Computed values

[LDA] L12 PdFe3 (Pm-3m): volume = 11.9 Å³ per atom; vs experiment: volume = 13.91 Å³/atom (diffraction)
[PBE] CsCl-type ScRu, +1% equibiaxial strain in (111): DOS within ~0.2 eV of EF = 0.948 states/eV per atom, average band velocity magnitude at EF = 5.068 10⁵ m/s, E_strained − E_unstrained = 2.019 meV per atom, mean in-plane stress σ∥ (positive = tensile) = 1.922 GPa
[revTPSS] In3As2Sb (I-4m2) (remark: doubtful: it includes the strain energy of another functional's geometry): formation energy = -0.11 eV per atom
[rigid-ion Morse (force field)] rutile GeO2 (P42/mnm), -1% biaxial strain in the (100) plane: volume = 9.3 Å³ per atom; vs experiment: unstrained GeO2 (P42/mnm): volume = 9.26 Å³/atom (diffraction)
[HSE06] TiSn3S8 (R-3m), +3% uniaxial strain along [11-20]: calculated band gap = 1.18 eV
[r2SCAN] Sr2CaTi2O7 (I4mm) (remark: doubtful: it includes the strain energy of another functional's geometry): formation energy = -3.43 eV per atom
[PBE+D3] ordered Sn0.5Si0.5S2 (C2) (remark: doubtful): directionally averaged hole effective mass (harmonic mean) = 1.472 m0
[PBEsol] hydrophilite (calcium chloride): Debye temperature derived from elastic moduli = 258.1 K
[PBE] 2H-AlCuO2: mass density = 4.957 g/cm³, mean nearest-neighbour distance = 1.895 Å, a = 2.882 Å, c-axis lattice parameter = 11.41 Å, mean Al-site bond distance (CN = 6) = 1.925 Å; vs experiment: a = 2.863, c = 11.314 Å; AlCuO2 (rhombohedral, R-3m): density = 5.104 g/cm³ (X-ray)
[PBE] 4H-carbon: directionally averaged hole effective mass (harmonic mean) = 0.480 m0; vs experiment: C (diamond, Fd-3m): hole mass = 1.1 m_e (300 K)
[PBEsol] B2 NiMn, under 20 GPa: mass density = 8.749 g/cm³, mean nearest-neighbour distance = 2.411 Å, distance from manganese to the closest atom in its first coordination shell = 2.411 Å, distance from Mn to its farthest first-shell neighbor = 2.411 Å, relative change in volume ΔV/V0 = -8.818 %
[PET-OMAD-S+D3(BJ) (machine-learned potential)] TiAsCl (P3m1), -1% equibiaxial strain in (0001): volume = 18.2 Å³ per atom